{"formula": "AuCdSn intermetallic", "sg": "F-43m, No. 216", "xc": "PBEsol", "volume [Å³ per atom]": 23}
{"formula": "MnFeIn2O6", "sg": "P-6m2", "xc": "r²SCAN+U", "volume [Å³ per atom]": 12}
{"formula": "K2SrP4O12", "sg": "I-4, No. 82", "xc": "HSE06", "volume [Å³ per atom]": 15, "expt.": "volume 14.83 Å³/atom (diffraction)"}
{"formula": "CsCr2F6", "sg": "C2/m", "xc": "r²SCAN+U", "volume [Å³ per atom]": 16}
{"formula": "Ta4WB4 (tantalum tungsten boride)", "sg": "Immm, No. 71", "xc": "PBE", "volume [Å³ per atom]": 12}
{"formula": "Mn2VF6", "sg": "P-31m", "xc": "r2SCAN", "volume [Å³ per atom]": 12}
{"formula": "NdMnReO6 (neodymium manganese rhenium oxide)", "sg": "Pc, No. 7", "xc": "r²SCAN+U", "volume [Å³ per atom]": 13}
{"formula": "Zn2B2O5", "sg": "C2, No. 5", "xc": "HSE06", "volume [Å³ per atom]": 11}
{"formula": "spinel MgRh2O4", "xc": "r²SCAN+rVV10", "volume [Å³ per atom]": 11, "expt.": "volume 11.08 Å³/atom (diffraction)"}
{"formula": "caesium hexafluorotitanate", "sg": "P-3m1, No. 164", "xc": "PBE", "volume [Å³ per atom]": 20, "expt.": "volume 18.59 Å³/atom (295 K, diffraction)"}
{"formula": "1T-platinum ditelluride", "xc": "vdW-DF-cx", "volume [Å³ per atom]": 24, "expt.": "volume 24.43 Å³/atom (diffraction)"}
{"formula": "TiInB (titanium indium boride)", "sg": "R-3m, No. 166", "xc": "r2SCAN", "volume [Å³ per atom]": 15}
{"formula": "LaAu2", "sg": "P-62m", "xc": "r2SCAN", "volume [Å³ per atom]": 24}
{"formula": "KBa2Ta3O10 (potassium barium tantalum oxide)", "sg": "Amm2, No. 38", "xc": "HSE06", "volume [Å³ per atom]": 14}
{"formula": "SrCaMn2O6", "sg": "P-6m2", "xc": "r²SCAN+U", "volume [Å³ per atom]": 12}
{"formula": "ZrMn2Fe4Al6 intermetallic", "sg": "Immm, No. 71", "xc": "r2SCAN", "volume [Å³ per atom]": 14}
{"formula": "HgAu2Se2", "sg": "C2/m", "xc": "r²SCAN+rVV10", "volume [Å³ per atom]": 26}
{"formula": "Sr2ZrGeO6", "sg": "P4/mbm, No. 127", "xc": "r2SCAN", "volume [Å³ per atom]": 12}
{"formula": "K2LiScBr6 (potassium lithium scandium bromide)", "sg": "Fm-3m, No. 225", "xc": "r²SCAN+rVV10", "volume [Å³ per atom]": 29}
{"formula": "rock-salt scandium arsenide", "sg": "Fm-3m, No. 225", "xc": "r2SCAN", "volume [Å³ per atom]": 21, "expt.": "volume 20.39 Å³/atom (diffraction)"}
{"formula": "MnNiBe2P (manganese nickel beryllium phosphide)", "sg": "P4/nmm, No. 129", "xc": "r²SCAN+rVV10", "volume [Å³ per atom]": 11}
{"formula": "selenium monosulfide", "sg": "C2, No. 5", "xc": "r²SCAN+rVV10", "volume [Å³ per atom]": 26}
{"formula": "CaMn2O4 (calcium manganese oxide)", "sg": "P21/m, No. 11", "xc": "r²SCAN+U+rVV10", "volume [Å³ per atom]": 12, "expt.": "CaMn2O4 (Pbcm): volume 10.89 Å³/atom (293 K, diffraction)"}
{"formula": "LiInS2", "sg": "P-4m2", "xc": "r2SCAN", "volume [Å³ per atom]": 23, "expt.": "LiInS2 (Pna21): volume 22.43 Å³/atom (diffraction)"}
{"formula": "Na3PtSb", "sg": "P213", "xc": "r2SCAN", "volume [Å³ per atom]": 22}
{"formula": "BaCdO2 (barium cadmium oxide)", "sg": "Pnma, No. 62", "xc": "r2SCAN", "volume [Å³ per atom]": 17, "expt.": "volume 16.86 Å³/atom (diffraction)"}
{"formula": "Ca3RhO6 (calcium rhodium oxide)", "sg": "R-3c, No. 167", "xc": "r2SCAN", "volume [Å³ per atom]": 13}
{"formula": "Cs2PbSnI6 (cesium lead tin iodide)", "sg": "Fm-3m, No. 225", "xc": "HSE06", "volume [Å³ per atom]": 50}
{"formula": "LaIrSnGe2 (lanthanum iridium tin germanide)", "sg": "I4mm, No. 107", "xc": "r2SCAN", "volume [Å³ per atom]": 22}
{"formula": "BiCuMo2O8 (bismuth copper molybdenum oxide)", "sg": "I-4, No. 82", "xc": "r2SCAN", "volume [Å³ per atom]": 13}
{"formula": "YNiAl3 intermetallic", "sg": "Pnma, No. 62", "xc": "r2SCAN", "volume [Å³ per atom]": 17}
{"formula": "LaLu2Pt2 intermetallic", "sg": "P21/m, No. 11", "xc": "PBEsol", "volume [Å³ per atom]": 25}